formula & symmetry & system & measured & method & result \\
\hline
Ag1 Au4 In1 & C2/m & under uniaxial strain of -0.8% in the [001] direction & - & r²SCAN & unit-cell parameter a 4.997 Å; unit cell dimension b 9.093 Å; cell length c 4.950 Å; D_calc 15.49 g/cm³; mean NN distance 2.896 Å; shortest center-to-vertex distance in the Ag coordination polyhedron 2.894 Å \\
TlF & P4/nmm & at 2 GPa & TlF (P4/nmm) at ambient pressure: a = 3.783, c = 6.123 Å (diffraction); TlF (Pbcm) at ambient pressure: density 8.2 g/cm³ & r2SCAN+rVV10 & unit-cell parameter a 3.578 Å; cell length c 5.957 Å; D_calc 9.727 g/cm³; mean NN distance 2.414 Å; shortest center-to-vertex distance in the F coordination polyhedron 2.414 Å; maximum first-shell F–neighbour separation r_max 2.655 Å \\
AgAuS2 & C2/m & - & - & r²SCAN & unit-cell parameter a 7.865 Å; unit cell dimension b 3.525 Å; cell length c 6.556 Å; D_calc 7.273 g/cm³; mean NN distance 2.389 Å; angle between the a and c axes of the conventional cell 112.0 deg \\
Ge1 Si11 & P3m1 & - & - & r²SCAN & unit-cell parameter a 3.844 Å; cell length c 19.08 Å; D_calc 2.595 g/cm³; mean NN distance 2.359 Å \\
Ca1 I1 In1 S1 & R3m & - & - & r2SCAN+rVV10 & unit-cell parameter a 4.151 Å; cell length c 25.22 Å; D_calc 4.154 g/cm³; mean NN distance 2.936 Å; I–neighbour distance averaged over the 3 closest atoms 3.126 Å \\
Ga3BP4 & R3m & - & - & PBEsol & unit-cell parameter a 3.689 Å; cell length c 36.50 Å; D_calc 3.982 g/cm³; mean NN distance 2.203 Å; shortest center-to-vertex distance in the Ga coordination polyhedron 2.299 Å; maximum first-shell Ga–neighbour separation r_max 2.349 Å \\
CuAgZnSiSTe3 & P1 & +0.8% biaxial strain in the (001) plane & - & HSE06 & unit-cell parameter a 5.914 Å; unit cell dimension b 5.956 Å; cell length c 7.207 Å; D_calc 5.387 g/cm³; mean NN distance 2.410 Å; shortest center-to-vertex distance in the Ag coordination polyhedron 2.532 Å \\
Ba2 O6 Pb1 Sn1 & C2/m & - & - & HSE06 & unit-cell parameter a 10.26 Å; unit cell dimension b 5.925 Å; cell length c 5.955 Å; D_calc 7.840 g/cm³; mean NN distance 2.205 Å; angle between the a and c axes of the conventional cell 125.4 deg \\
Al1 B1 N1 P1 & Pmc2₁ & - & - & r²SCAN & unit-cell parameter a 3.223 Å; unit cell dimension b 5.713 Å; cell length c 5.020 Å; D_calc 2.974 g/cm³; mean NN distance 1.778 Å; shortest center-to-vertex distance in the Al coordination polyhedron 1.908 Å \\
T′-La2CuO4 & I4/mmm & - & a = 3.77, c = 13.25 Å (K2NiF4 type); La2CuO4 (Cmce): density 7.03 g/cm³ (single crystal, annealed in N2) & r²SCAN & unit-cell parameter a 3.991 Å; cell length c 12.62 Å; D_calc 6.694 g/cm³; mean NN distance 2.211 Å \\
InGaZnO4 & R3m & - & InGaZnO4 (R-3m): density 6.1 g/cm³ (single crystal, epitaxial film, X-ray reflectivity) & r²SCAN & unit-cell parameter a 3.311 Å; cell length c 25.76 Å; D_calc 6.395 g/cm³; mean NN distance 1.981 Å; shortest center-to-vertex distance in the O coordination polyhedron 1.911 Å; maximum first-shell O–neighbour separation r_max 2.192 Å \\
Ca1 Sb2 Ti1 & R3m & - & - & r²SCAN & unit-cell parameter a 4.097 Å; cell length c 21.99 Å; D_calc 5.166 g/cm³; mean NN distance 2.901 Å \\
Cu1 Hf1 Sc2 & P4/mmm & under uniaxial strain of -0.5% in the [001] direction & - & r²SCAN & unit-cell parameter a 3.170 Å; cell length c 7.982 Å; D_calc 6.873 g/cm³; mean NN distance 2.902 Å; shortest center-to-vertex distance in the Sc coordination polyhedron 2.813 Å; maximum first-shell Sc–neighbour separation r_max 3.400 Å \\
Cr2 Nb1 & I4₁/amd & - & Cr2 Nb1 (C15, Fd-3m): density 7.7 g/cm³ (298 K) & r²SCAN & unit-cell parameter a 4.885 Å; cell length c 6.923 Å; D_calc 7.915 g/cm³; mean NN distance 2.583 Å; Nb–neighbour distance averaged over the 16 closest atoms 2.898 Å \\
Al3 In1 N6 Sc2 & P3̄m1 & under biaxial strain of +1.6% in the (0001) plane & - & r²SCAN & unit-cell parameter a 3.100 Å; cell length c 14.87 Å; D_calc 4.961 g/cm³; mean NN distance 2.144 Å; shortest center-to-vertex distance in the Sc coordination polyhedron 2.224 Å; maximum first-shell Sc–neighbour separation r_max 2.225 Å \\
TiSn3S6Te2 & P3m1 & -1.5% uniaxial strain along [11-20] & - & r2SCAN+D3(BJ) & unit-cell parameter a 3.690 Å; cell length c 24.73 Å; D_calc 4.898 g/cm³; mean NN distance 2.587 Å; shortest center-to-vertex distance in the Te coordination polyhedron 2.805 Å; maximum first-shell Te–neighbour separation r_max 2.885 Å \\